compound & symmetry & case & method & remark & computed band gap [eV] & measured \\
\hline
tetragonal CuSn$_3$O$_4$ & #99 & under 6 GPa pressure & r2SCAN & - & 0.00 & - \\
YNbO4 & P21/c & - & HSE06@PBE & - & 4.12 & YNbO4 (C2/c): band gap 4.1 eV (powder, absorption edge and luminescence excitation) \\
wurtzite ZnS & #186 & biaxial ε$_∥$ = +2%, (0001) plane & HSE06@PBE & - & 3.06 & unstrained ZnS (2H, P63mc): band gap 3.91 eV (2 K, gap at Gamma) \\
Zn3InGaO6 & R3m & +1.2% uniaxial strain along [1-100] & PBEsol & - & 0.98 & Zn3InGaO6 (amorphous): optical gap 2.95 eV (298 K, nominal target composition, film Zn content differs, Tauc plot) \\
orthorhombic ordered Mg$_{0.25}$Zn$_{0.75}$O & #38 & +2.25% axial strain in the [001] direction & PBE & - & 1.22 & Mg0.25Zn0.75O (alloy, P63mc): band gap 3.83 eV (film, optical absorption) \\
14H-SiC & - & biaxial ε$_∥$ = -3.6%, (0001) plane & HSE06@PBE & - & 2.50 & unstrained SiC (6H, P63mc): band gap 3.02 eV \\
KY2CuS4 & Cmcm & +0.5% biaxial strain in the (001) plane & HSE06 & - & 1.91 & - \\
cubic Cs$_3$AlF$_6$ & - & - & PBE0@PBE & - & 9.58 & - \\
monoclinic Al$_2$S$_3$ & #9 & - & WC & - & 2.65 & Al2S3 (α, P61): band gap 4.1 eV (300 K) \\
trigonal Hf$_3$V$_2$Se$_6$Te$_4$ & #156 & - & PBE+D3(BJ) & - & 0.00 & - \\
tetragonal Mn$_6$Cd$_2$CN & #123 & - & revPBE & - & 0.00 & - \\
tetragonal SrCaSn$_2$O$_6$ & #123 & - & HSE06 & - & 2.82 & - \\
SbInSe$_2$Te & - & two-dimensional structure & PBE & - & 0.65 & - \\
trigonal Ga$_2$O$_3$ & #164 & - & GW (G0W0 from PBE) & - & 3.91 & Ga2O3 (beta, monoclinic, C2/m): band gap 4.85 eV \\
cinnabar CdTe & P3221 & on the lattice of HgTe & PBEsol & - & 0.19 & unstrained CdTe (zinc blende, F-43m): band gap 1.5 eV \\
perovskite caesium cadmium fluoride & - & -2.4% equibiaxial strain in (001) & HSE06 & - & 5.38 & - \\
PbSb2O6-type CaSb2O6 & P-31m & - & PBEsol & - & 2.81 & band gap 3.6 eV (layered structure) \\
tetragonal HfSnO$_4$ & #115 & - & GW (G0W0 from PBE) & - & 3.19 & - \\
InGa3TeSe3 & P3m1 & +1% biaxial strain in the (0001) plane & r2SCAN & - & 0.24 & - \\
zinc-blende CdO & - & biaxial ε$_∥$ = +1.5%, (001) plane & LAK & doubtful: the gap is so narrow that the bands may be crossed or inverted & 0.13 & unstrained CdO (phase not stated): band gap 0.84 eV (indirect) \\
monoclinic Ge$_4$WSnO$_8$ & #10 & - & RPBE & - & 0.00 & - \\
orthorhombic Cd$_3$ZnTe$_2$Se$_2$ & #38 & -2.4% axial strain in the [001] direction & HSE06@PBE & - & 1.23 & - \\
hexagonal ordered Ni$_2$Ge$_{0.5}$Si$_{0.5}$ & #187 & - & PBEsol & - & 0.00 & - \\
Ta2SbAsO10 & Pm & at 10 GPa & PBEsol & - & 0.00 & - \\